{"formula": "MgZnHf2O6", "sg": "R3", "xc": "MACE-MPA-0+D3(BJ) (machine-learned potential)", "C44 [GPa]": 47.58, "isotropic Poisson ratio (VRH)": 0.332, "polycrystalline longitudinal elastic wave velocity v_l [km s⁻¹]": 5.487, "transverse sound velocity v_t of the polycrystalline aggregate [km s⁻¹]": 2.753, "Debye temperature from elastic constants [K]": 406.1}
{"formula": "TiO₂-II", "sg": "No. 60", "case": "uniaxial strain ε = +2% along [010]", "xc": "vdW-DF-cx", "electron effective mass m* [m₀]": 1.94, "experiment": "unstrained TiO2 (anatase, I41/amd): electron mass = 1 m_e (smallest effective mass, slightly oxygen-deficient)"}
{"formula": "LaFe4Sb12", "sg": "Im-3", "xc": "DFT-PBE", "highest spin magnetic moment among all atomic sites [μB]": 0.330}
{"formula": "YScAl₂P₄", "sg": "No. 166", "xc": "PET-OMAD-S (machine-learned potential)", "volume [Å³ per atom]": 18}
{"formula": "MgP₂SnS₆", "case": "freestanding sheet, in-plane strain: -1.6%, biaxial", "xc": "GLLB-SC", "electron effective mass m* [m₀]": 0.65}
{"formula": "Na₂TaNbO₆", "sg": "No. 123", "xc": "DFT-PBE", "volume [Å³ per atom]": 13}
{"formula": "Mn₃O₄", "sg": "No. 141", "case": "uniaxial strain ε = -0.75% along [001]", "xc": "DFT-PBE", "remark": "not the ground state", "strain averaged over the two transverse directions [%]": 0.208}
{"formula": "WMoNi6", "sg": "P-6m2", "xc": "DFT-PBEsol", "volume [Å³ per atom]": 12}
{"formula": "MgNiO₂", "sg": "No. 12", "xc": "DFT (r2SCAN)", "remark": "not the ground state", "crystal density [g/cc]": 5.226, "mean NN distance [angstrom]": 2.085, "a-axis length [angstrom]": 5.142, "lattice parameter b [angstrom]": 2.970, "c-axis lattice parameter [angstrom]": 5.083, "β (conventional cell) [°]": 109.7}
{"formula": "PbSe", "case": "freestanding sheet, in-plane strain: -1%, biaxial", "xc": "LAK", "electron effective mass m* [m₀]": 0.14}
{"formula": "Bi₂SeTe₂", "case": "freestanding sheet", "xc": "DFT (r2SCAN)", "remark": "doubtful", "conduction band minimum below the vacuum level [eV]": 4.8}
{"formula": "Ba2TiSnO6", "sg": "Fm-3m", "case": "at 8 GPa", "xc": "rigid-ion Morse (force field)", "volume [Å³ per atom]": 13}
{"formula": "C49-TiSi₂", "xc": "DFT-PBE", "volume [Å³ per atom]": 14, "experiment": "TiSi2 (Fddd): volume = 14.14 Å³/atom (diffraction)"}
{"formula": "Co3Cu", "sg": "Cmmm", "xc": "DFT (LDA)", "mean density of states in a window of roughly ±0.2 eV centred on E_F [states/eV per atom]": 1.156, "spin polarisation near the Fermi level [%]": -67.68, "highest spin magnetic moment among all atomic sites [μB]": 1.558}
{"formula": "BaNCOCl", "sg": "No. 11", "xc": "HSE06@PBE", "calculated direct gap E_g,dir [eV]": 6.751}
{"formula": "Au", "sg": "No. 225", "xc": "DFT-PBE", "incompressibility [GPa]": 140, "experiment": "bulk modulus = 173.2 GPa (fcc, 293 K)"}